compound	space group	system	observed	functional	remark	result
La2AlGaO6	C2/m, #12	-	-	PBEsol	-	shear modulus (Hill average) 84.69 GPa; Young's modulus (Hill average) 220.8 GPa; highest zone-centre vibration of the computed cell 727.4 cm⁻¹; energy of mixing from LaGaO3 and LaAlO3 in the Imma structure 3.898 meV/atom; Poisson's ratio (Hill average) 0.303; longitudinal speed of sound in a polycrystal 6.571 km/s
C14 Laves phase ZrRe2	-	Va_Re^0 center (site 1 of 2), 36-atom cell, Re-rich	-	PET-OMat-S (machine-learned potential)	-	formation energy 2.93 eV
indium(II) sulfide (InS)	P63/mmc, #194	-	InS (Pnnm): formation enthalpy = -138.1 kJ/mol (298.15 K)	LDA	doubtful: it includes the strain energy of another functional's geometry	formation energy -0.60 eV/atom
tetragonal moly disilicide(001) slab	-	11.7 Å film	MoSi2 (I4/mmm): work function = 4.73 eV	vdW-DF-cx	-	work function 4.57 eV
In2AlSb3	I-4m2	(100) surface, 6.8 Å film	-	r²SCAN	-	calculated band gap 0.33 eV
Ba2HfO4	I4/mmm	neutral Cu interstitial, 35-atom cell	-	PBE+U	doubtful: the moment doesn't fit the electron count, so bands are partly filled on this k-mesh	net spin moment of the cell 0.610 μB; largest spin moment on one atom 0.050 μB
wurtzite magnesium monosulfide	P63mc, #186	As_S center, 4.17% As	-	r²SCAN	-	net spin moment of the cell 0.998 μB; largest spin moment on one atom 0.329 μB
ordered GeS0.25Te0.75	Pm, #6	Va_Ge^0 center (next to 1 S and 5 Te), 32-atom cell, from the pure elements	-	PET-OMAD-S (machine-learned potential)	-	formation energy 0.28 eV
δ-tungsten mononitride(11-20) slab	-	4.3 Å film	-	PBE	-	density of states within about 0.2 eV of the Fermi level 0.672 states/eV per atom
elemental silicon (Si)	-	(110) surface, 9.6 Å film, hydrogen-capped	-	WC	-	ionization potential 4.68 eV
ordered Sn0.5Ge0.25Si0.25(11-20) slab	R3m, #160	8.6 Å film, hydrogen-capped	-	PBEsol	-	ionization potential 4.55 eV
Mo3Al(010) slab	Immm, #71	8.8 Å film	-	PBE	-	work function 4.73 eV
InCr3O4Cl4	Pmm2, #25	2D sheet, 1 layer	-	r²SCANh	-	largest spin moment on one atom 2.511 μB
Li2MnO2F(010) slab	Cc, #9	8.7 Å film	-	LDA+U	-	ionization potential 4.75 eV
W2MoGeSi5	I4mm, #107	Va_Si^0 center (site 2 of 5), 36-atom cell	-	r²SCAN	-	density of states within about 0.4 eV of the Fermi level 0.265 states/eV per atom
manganese(II) chromite (MnCr2O4)	F-43m, #216	-	MnCr2O4 (Fd-3m): band gap = 2.5 eV (single crystal, 10 K, optical conductivity onset from reflectivity)	HSE06	-	calculated widest gap near the Fermi level 3.717 eV; calculated gap between filled and empty levels 3.717 eV; largest spin moment on one atom 4.006 μB